rhombohedral HfNbC2 [R-3m, no. 166], +1% biaxial strain in the (11-20) plane / LDA / atomic volume 12 Å^3/atom
orthorhombic Rb2PdP2 [Cmcm, no. 63] / PBEsol / atomic volume 28 Å^3/atom
monoclinic Rb4IrO4 [C2/m, no. 12] / r2SCAN / atomic volume 21 Å^3/atom
FrRb2TaO4 [I-42m] / HISS / atomic volume 24 Å^3/atom
monoclinic Mg2RuInGa2 [C2/m, no. 12] / r2SCAN / atomic volume 18 Å^3/atom
tetragonal CaBeSi2N4 [I-4, no. 82] / PBEsol / atomic volume 10 Å^3/atom
rhombohedral Lu2C3N6 [R32, no. 155], +0.75% biaxial strain in the (10-10) plane / r2SCAN / atomic volume 15 Å^3/atom; vs measured: unstrained Lu2C3N6 (R32): volume 15.16 Å³/atom (293 K, diffraction)
tetragonal ordered Mg0.4Cd0.2Zn0.4S [I-4m2, no. 119] / PET-OMAD-S (machine-learned potential) / atomic volume 22 Å^3/atom
CrB-type vanadium monoboride [Cmcm, no. 63], +2.4% biaxial strain in the (100) plane / PET-OMAD-S (machine-learned potential) / atomic volume 9 Å^3/atom; vs measured: unstrained VB (Cmcm): volume 9.43 Å³/atom (diffraction)
L21 TaCo2Al, -2.25% biaxial strain in the (001) plane / EAM (force field) / atomic volume 14 Å^3/atom
trigonal Pt3Au2 [P-3m1, no. 164] / HSE06 / atomic volume 16 Å^3/atom
cubic Ba6ZrSe8 [Fm-3m, no. 225] / PET-OMAD-S+D3(BJ) (machine-learned potential) / atomic volume 34 Å^3/atom